First-principles data

| formula | symmetry | theory | remark | result | observed |
|---|---|---|---|---|---|
| AgHf | #129 | DFT-PBE | - | lattice constant a 3.445 Å; lattice constant c 6.652 Å | - |
| ZnHo2BaO5 | #62 | HSE06+D3 | - | lattice constant a 12.147 Å; lattice constant b 5.626 Å; lattice constant c 6.959 Å | a = 7.071, b = 12.342, c = 5.712 Å (orthorhombic green phase (BaY2CuO5 type), (Pbnm setting, x-ray powder Rietveld refinement, on the paper's own axes) |
| mercury(II) telluride | #216 | BEEF-vdW | without LO-TO splitting | highest zone-center phonon frequency 90 cm⁻¹ | HgTe (zinc blende, F-43m): highest zone-centre phonon 116 cm⁻¹ (film, 1.5 K, resonant Raman scattering) |
| inverse spinel NiFe2O4 | Imma | PBE0 | - | calculated least direct gap 3.90 eV | - |
| AlB2-type MgB2 | P6/mmm | r2SCAN-L | without LO-TO splitting | highest zone-center phonon frequency 693 cm⁻¹ | - |
| Ir3Ge7-type trimolybdenum heptaantimonide | - | revPBE+D3 | - | formation energy -0.09 eV per atom | - |
| BGSe | #7 | DFT-PBE | - | volume 27.9 Å³ per atom | volume 26.01 Å³/atom (93 K, diffraction) |
| CdCs2Ge3Se8 | #19 | DFT-PBE | - | volume 35.4 Å³ per atom | volume 31.10 Å³/atom (293 K, diffraction) |